{"compound": "AlNiPt2Co2", "space_group": "C2/m, no. 12", "system": "(010) face, 7.4 Å thick", "method": "DFT-PBEsol", "density of states N(E) averaged over approximately E_F ± 0.2 eV [states/eV per atom]": 1.161, "degree of spin polarisation around E_F [%]": -57.50, "largest on-site spin moment [μ_B]": 1.754}
{"compound": "PbS2", "space_group": "Pnnm", "system": "(001) surface, 10.9 Å film", "method": "DFT-PBEsol", "surface energy per unit area [J/m2]": 0.31}
{"compound": "Rh2Pt", "space_group": "Pnma", "system": "(100) surface, 8.1 Å film", "method": "AM05", "remark": "doubtful: it includes the strain energy of another functional's geometry", "surface energy per unit area [J/m2]": 2.82}
{"compound": "ZnCd2Te3", "space_group": "Pm, no. 6", "system": "neutral Te-site vacancy (site 4 of 6), simulation box of 24 atoms", "method": "HSE12", "calculated maximum bandgap in the neighbourhood of the Fermi energy [eV]": 1.598, "calculated ε(lowest unoccupied) − ε(highest occupied) [eV]": 1.598}
{"compound": "Sc2AsPS8", "space_group": "P1", "method": "DFT (LDA)", "remark": "doubtful: it includes the strain energy of another functional's geometry", "mixing enthalpy with respect to P-1 ScPS4 and P-1 ScAsS4 [meV/atom]": 2.332}
{"compound": "MnK6Te4", "space_group": "P6_3mc, no. 186", "system": "neutral Te-site vacancy (8-fold site), relative to the pure elements, supercell of 44 atoms", "method": "DFT-r2SCAN", "ΔE_f [eV]": 4.19}
{"compound": "Ag2Y3La", "space_group": "P4/mmm, no. 123", "method": "MACE-MPA-0 (machine-learned potential)", "c44 [GPa]": 29.46, "ν (Hill average)": 0.265, "aggregate compressional wave velocity V_P [km s⁻¹]": 3.495, "shear sound speed (polycrystalline) [km s⁻¹]": 1.975, "elastic-constant Debye temperature T_D [K]": 215.8}
{"compound": "IrBaP", "space_group": "P2_13, no. 198", "system": "C-for-P substitution, site fraction 1/16", "method": "r2SCAN+SOC", "remark": "doubtful: it includes the strain energy of another functional's geometry", "energy of substitution [eV]": 3.69}
{"compound": "Al3GaP2As2", "space_group": "P-4m2, no. 115", "system": "neutral Al-on-Ga antisite, relative to the pure elements, supercell of 32 atoms", "method": "DFT-r2SCAN", "ΔE_f [eV]": -0.47}
{"compound": "RbBeI3", "space_group": "C2/m", "system": "(001) surface, 12.0 Å film", "method": "DFT-HSE06", "calculated bandgap [eV]": 4.98}
{"compound": "Al4ScY3", "space_group": "P4/mmm, no. 123", "system": "(110) face, 7.4 Å thick", "method": "DFT-r2SCAN", "mean NN distance [Å]": 3.023, "geometric slab thickness excluding atomic radii [Å]": 5.407, "minimum nearest-neighbour distance [Å]": 2.863}
{"compound": "monoclinic Nb6C5", "space_group": "C2/m, no. 12", "system": "In-for-Nb substitution (site 1 of 2), site fraction 1/18", "method": "DFT-PBEsol", "energy of substitution [eV]": 4.72}
{"compound": "Mg4NiZn", "space_group": "Fmmm", "system": "Ag substituting for Mg (site 2 of 2), 1 in 16", "method": "DFT-PBEsol", "density of states N(E) averaged over approximately E_F ± 0.4 eV [states/eV per atom]": 0.416}
{"compound": "V2Sc2GeSi", "space_group": "P4mm, no. 99", "system": "neutral Sc-site vacancy (9-fold site), simulation box of 24 atoms", "method": "DFT (LDA)", "density of states N(E) averaged over approximately E_F ± 0.4 eV [states/eV per atom]": 0.825, "largest on-site spin moment [μ_B]": 0.000}
{"compound": "MgZn3O4", "space_group": "P21/m", "system": "neutral O vacancy (next to 6 Zn), 32-atom cell, from the pure elements", "method": "r2SCAN+D4", "ΔE_f [eV]": 4.86}
{"compound": "SnIrCa", "system": "(100) slab, about 11 Å thick, orientation given in the ordered crystal's axes, with strontium in place of the outermost calcium", "method": "DFT-r2SCAN", "density of states N(E) averaged over approximately E_F ± 0.2 eV [states/eV per atom]": 0.483}
{"compound": "Cu2MgGeSe4", "space_group": "I-42m, no. 121", "system": "(100) face, 11.4 Å thick", "method": "DFT-r2SCAN", "surface energy per unit area [J/m2]": 0.78}
{"compound": "W4Ni3", "space_group": "Cm", "method": "DFT-r2SCAN", "ΔH_f [eV/atom]": 0.27}
{"compound": "PdHf2Si2", "space_group": "Immm, no. 71", "system": "(100) face, 7.6 Å thick", "method": "r2SCAN+SOC", "remark": "doubtful: it includes the strain energy of another functional's geometry", "surface energy per unit area [J/m2]": 2.32}
{"compound": "Rh3YP", "space_group": "I4mm, no. 107", "system": "(100) face, 5.9 Å thick", "method": "vdW-DF-C09", "remark": "doubtful: it includes the strain energy of another functional's geometry", "surface energy per unit area [J/m2]": 2.22}
{"compound": "Ti2HfMg3N6", "space_group": "C2/m, no. 12", "method": "WC", "remark": "doubtful", "electron band mass [m_0]": 0.40}
{"compound": "Nb7HfC6Si2", "space_group": "P3m1, no. 156", "system": "P-for-C substitution (site 2 of 6), doped with 4.17% phosphorus", "method": "DFT-PBEsol", "density of states N(E) averaged over approximately E_F ± 0.4 eV [states/eV per atom]": 0.401}
{"compound": "TlNO2", "space_group": "P3_121, no. 152", "system": "(10-10) face, 6.4 Å thick", "method": "DFT-PBEsol", "electron affinity (EA) [eV]": 3.64}
{"compound": "Al2ZnSe4", "space_group": "I-42m, no. 121", "system": "(101) face, 4.9 Å thick", "method": "DFT-r2SCAN", "electron affinity (EA) [eV]": 4.74}
{"compound": "wurtz-stannite CdLi2GeS4", "method": "SevenNet-l3i5 (machine-learned potential)", "average volume per atom [Å3/atom]": 21.9, "expt.": "volume = 21.10 Å³/atom (296 K, diffraction)"}
{"compound": "ordered Zr0.5Ti0.5Te2", "space_group": "P2/m, no. 10", "system": "neutral Te-site vacancy (next to 2 Ti and 1 Zr), relative to the pure elements, supercell of 24 atoms", "method": "DFT (LDA)", "ΔE_f [eV]": 2.14}
{"compound": "Ni3Cs2S4", "space_group": "Fmmm, no. 69", "system": "neutral S-site vacancy, relative to the pure elements, supercell of 36 atoms", "method": "SevenNet-l3i5 (machine-learned potential)", "ΔE_f [eV]": 1.70}
{"compound": "Zn4SiGeO8", "space_group": "I-4, no. 82", "method": "WC", "remark": "doubtful: it includes the strain energy of another functional's geometry", "mixing enthalpy with respect to I-42d Zn2SiO4 and I-42d Zn2GeO4 [meV/atom]": 4.852}
{"compound": "AlPd7", "space_group": "Fm-3m, no. 225", "system": "neutral Pd-site vacancy (next to 2 Al and 10 Pd), simulation box of 32 atoms", "method": "DFT-HSE06", "density of states N(E) averaged over approximately E_F ± 0.4 eV [states/eV per atom]": 0.723}
{"compound": "delafossite YCuO2", "space_group": "R-3m", "system": "Au substituting for Cu, 1 in 7", "method": "WC", "remark": "doubtful: it includes the strain energy of another functional's geometry", "energy of substitution [eV]": 0.62}
{"compound": "InCuLa", "space_group": "P-62m, no. 189", "system": "(10-10) face, 19.3 Å thick", "method": "DFT-r2SCAN", "density of states N(E) averaged over approximately E_F ± 0.2 eV [states/eV per atom]": 0.696}
{"compound": "TaGdNaKO5", "space_group": "P4/nmm, no. 129", "system": "(100) face, 8.5 Å thick", "method": "DFT-PBEsol", "valence band maximum below the vacuum level [eV]": 3.84}